Simulation summary

At the r2SCAN level, an Au-for-Ag substitution in TaCo4Ag (F-43m) (1 out of 4) (remark: doubtful: it includes the strain energy of another functional's geometry) shows a substitution energy of -0.69 eV.
According to r2SCAN+SOC, As substituting for Ge in TiRuGe (Pnma) (1 in 8) has a density of states within about 0.4 eV of the Fermi level of 0.488 states/eV per atom.
According to r2SCAN, Cs2K2ZnBiSb (R3m) has a bulk modulus of 11 GPa.
At the PBEsol level, a neutral O monovacancy (next to 3 Al and 1 Cu) in CuInAl4O8 (F-43m) (28 atoms/cell) shows a computed widest gap near the Fermi level of 0.824 eV and a computed gap between filled and empty levels of 0.824 eV.
At the r2SCAN level, La3CuAl3Si2 (P31m) shows a lattice constant a of 7.234 Å and a lattice constant c of 4.396 Å.
At the MACE-MPA-0 (machine-learned potential) level, Ti4GeSi (P4/mcc) shows a volume of 15.8 Å³/atom.
According to r2SCAN+SOC, the (010) surface of Rb2AgTaS4 (Fddd) (10.1 Å film) (remark: doubtful: it includes the strain energy of another functional's geometry) has a surface energy of 0.24 J/m2.
According to HISS+SOC, a Nb-for-vanadium substitution in ScVO4 (Cmcm) (1 out of 6) has a computed widest gap near the Fermi level of 5.656 eV and a computed gap between filled and empty levels of 5.656 eV. As measured, undoped ScVO4 (I41/amd) has an optical gap of 3.49 eV (77 K, lowest band of the luminescence excitation spectrum).
At the r2SCAN level, a 2D sheet of HfZr2NbS8 (C2/m) (1-layer) shows a density of states within about 0.2 eV of the Fermi level of 0.328 states/eV per atom.
At the HSE06 level, the (010) surface of Lu2Pt (Pnma) (9.2 Å film) shows a density of states within about 0.4 eV of the Fermi level of 0.689 states/eV per atom.
According to PBEsol, a Cd-for-Al substitution in LaAl2Ge2 (P-3m1) (1 out of 12) has a substitution energy of 0.16 eV.
At the HSE06 level, the (110) Ir2CoGe4 surface (C2/m) (9.8 Å thick layer) shows a computed band gap of 0.00 eV.
At the PET-OMat-S (machine-learned potential) level, the (110) surface of RuNiCuAl2 (I4mm) (8.4 Å film) shows a surface energy of 1.78 J/m2.
At the PBEsol level, the (001) Zr2PtGe2 surface (C2/m) (17.4 Å thick layer) shows a work function of 3.79 eV.
According to HSE06, the (100) NaFeP surface (P4/nmm) (11.3 Å thick layer) (remark: doubtful: it includes the strain energy of another functional's geometry) has a surface energy of -0.93 J/m2.
According to rev-vdW-DF2, Rh2Al3 (P-3m1) (remark: doubtful: it includes the strain energy of another functional's geometry) has a formation energy of -0.78 eV/atom.
At the rMS-RPBEl level, the (001) Rh2WO6 surface (P4_2/mnm) (13.5 Å thick layer) shows an ionization energy of 3.91 eV.
At the r2SCAN level, a Si-for-Cu substitution in kusachiite (Bi2CuO4) (1 out of 4) (remark: not the ground state) shows a computed widest gap near the Fermi level of 0.576 eV and a computed gap between filled and empty levels of 0.057 eV. As measured, undoped Bi2CuO4 (P4/ncc) has a band gap of 1.7 eV.
At the PBEsol level, the (001) CoCrP2 surface (P2_1/m) (11.6 Å thick layer) shows a computed band gap of 0.00 eV.
According to PET-MAD-S 1.6 (machine-learned potential), Y2Ag2Mg2Ga (Cm) has a transverse speed of sound in a polycrystal of 2.167 km/s and an elastic Debye temperature of 257.8 K.
According to MACE-MPA-0 (machine-learned potential), Sr2Sb2O2S3 (C2/m) has a volume of 22.6 Å³/atom.
At the PBEsol level, CaMg2Cu2 (I4/mmm) (remark: without LO-TO splitting) shows a highest zone-center phonon frequency of 298 cm-1.
According to r2SCAN, a Mn-for-Sc substitution (14-fold site) in Sc5Ge3 (Fmmm) (1 out of 20) has a lattice constant a of 10.03 Å, a lattice constant b of 10.03 Å, a lattice constant c of 12.71 Å, a mean distance from the doped site to its 14 nearest neighbours of 3.071 Å and a change in volume per atom of -1.216 %.
At the r2SCAN level, the (0001) RhPd3As8 surface (R-3) (10.4 Å thick layer) (remark: doubtful: the cells may differ in a second way, such as a distortion that only some of them made, so their differences needn't come from the stated change) shows a surface energy of 1.25 J/m2.
According to r2SCAN, a neutral Cl monovacancy (next to 1 Mg and 2 Mn) in MgMn2Cl6 (C2/m) (36-atom simulation cell, with respect to the elemental phases) (remark: not the ground state; doubtful: it includes the strain energy of another functional's geometry) has a formation energy of 4.56 eV.
According to rev-vdW-DF2, Bi3Sb5O4S8 (Imm2) has a median energy of the optical transitions of 2.021 eV and an energy of mixing from Bi2OS2 and Sb2OS2 in the P4/nmm structure of -8.341 meV/atom.
At the rVV10 level, a Sb-for-Mo substitution in MoVS2Se2 (P-6m2) (1 out of 4) shows a lattice constant a of 3.371 Å, a lattice constant c of 12.37 Å, a mean distance from the doped site to its 6 nearest neighbours of 2.724 Å and a change in volume per atom of 3.875 %.
According to r2SCAN, the (110) Si2CGe surface (Fmm2) (4.9 Å thick layer) has an electron affinity of 4.67 eV.
According to HSE06, the (11-20) Al2PSb surface (R3m) (6.2 Å thick layer) has a computed smallest direct gap of 0.631 eV.
At the MACE-MPA-0 (machine-learned potential) level, MnRuBiP3 (Pm) shows a bulk modulus of 86 GPa.
At the SevenNet-l3i5 (machine-learned potential) level, As substituting for Al in Ti2AlN (P63/mmc) (1 in 8) shows a substitution energy of -0.44 eV.
According to PBEsol, Rh substituting for Ir in La3IrO7 (Cmcm) (1 in 4) has a substitution energy of 0.20 eV.